Computed values

* trigonal LiNbO3, Zn atom occupying a Nb lattice site, 1 out of 8: PBEsol+U calculated widest gap near the Fermi level 2.654 eV, calculated gap between filled and empty levels 0.076 eV [expt.: undoped LiNbO3 (R3c): band gap 3.97 eV (optical absorption edge)]